Simulation summary

| Formula | Space group | Method | E_f [eV/atom] | lab value |
|---|---|---|---|---|
| AlSiCN | Pmn21 | r2SCAN | -0.91 | - |
| CsPrTa2O7 | No. 123 | r2SCAN | -3.17 | - |
| Ba4FeIrO8 | No. 65 | r2SCAN | -2.32 | - |
| Mn3Cu5 | No. 65 | r2SCAN | -0.03 | - |
| CaTi2N3 | Immm | r2SCAN | -1.71 | - |
| Ba2ZnSi3 | No. 69 | r2SCAN | -0.50 | - |
| Zr3AlC | No. 221 | r2SCAN | -0.60 | - |
| Bi2O2(SO3) | P1 | r2SCAN | -1.31 | - |
| In4SbTe3 | No. 139 | r2SCAN | -0.34 | - |
| wurtzite ZnS | P63mc | HSE06 | -0.97 | ZnS (zinc blende, F-43m): formation enthalpy -203 kJ/mol (298 K) |
| AlB2-type TaB2 | P6/mmm | r2SCAN | -0.68 | formation enthalpy -209.2 kJ/mol (298 K) |
| CuGa2AsTe2 | No. 119 | r²SCAN+rVV10 | -0.34 | - |
| Y4Ga2O | P21/m | r2SCAN | -1.33 | - |
| lithium vanadyl silicate | No. 129 | r²SCAN+U | -2.72 | - |
| wurtz-stannite CZSiS | - | HSE06 | -0.70 | - |
| Bi2Te2S | No. 166 | HSE06+D3 | -0.32 | - |
| GaSiTe | No. 166 | r²SCAN+D4 | -0.26 | - |
| MnNi15Zn4 | No. 123 | r2SCAN | -0.12 | - |
| inverse trirutile Cr2WO6 | - | r²SCAN+U | -2.32 | - |
| CaZnSn | No. 186 | r2SCAN | -0.59 | - |
| Pd3P | Pnma | r2SCAN | -0.51 | - |
| KTaB2O6 | No. 31 | r2SCAN | -2.77 | - |
| hollandite-type KTi4O8 | - | r2SCAN | -3.19 | - |
| Mg3MnTe4 | No. 164 | r2SCAN | -0.88 | - |
| ThAl2 | P6/mmm | r2SCAN | -0.50 | formation enthalpy -140 kJ/mol, or -0.485 eV/atom (298 K, direct synthesis calorimetry) |
| Au3AsTe4 | No. 31 | r²SCAN+rVV10 | 0.07 | - |
| stronadelphite (strontium fluoroapatite) | - | r2SCAN | -3.26 | - |
| VFe | No. 221 | r2SCAN | -0.06 | - |
| Zr8N5 | No. 115 | r2SCAN | -1.53 | - |
| D03-ordered triiron aluminide | - | r2SCAN | -0.14 | formation enthalpy -78 kJ/mol (assessed experimental data) |
| InZr2Se4 | No. 10 | r²SCAN+rVV10 | -1.31 | - |
| Sr2AuIn3 | No. 8 | r2SCAN | -0.66 | - |